DFT results

molybdenum tetraphosphide (MoP4) in C2/c; r2SCAN meta-GGA; shear modulus μ: 105 GPa; modulus of elasticity in tension: 254 GPa
CaGa2 in P63/mmc, NSP calculation; r2SCAN meta-GGA; enthalpy of formation: -0.60 eV per atom [measured: CaGa2 (P63/mmc): formation enthalpy -116 kJ/mol (give or take 0.05, at 298 K, by liquid-gallium solution calorimetry)]
NdRuBr in P-3m1; vdW-DF-cx (remark: 4f moments left out); magnetic moment: 0.00 μB per atom
FeCo3Ni3 in P63/m; r2SCAN meta-GGA; volume: 10.7 Å³ per atom